At the r2SCAN meta-GGA level, orthorhombic strontium aluminate [Pnma] shows a cell volume per atom of 10.2 Å^3/atom. When SrAl2O4 (P21) is measured, the volume is 13.71 Å³/atom (diffraction).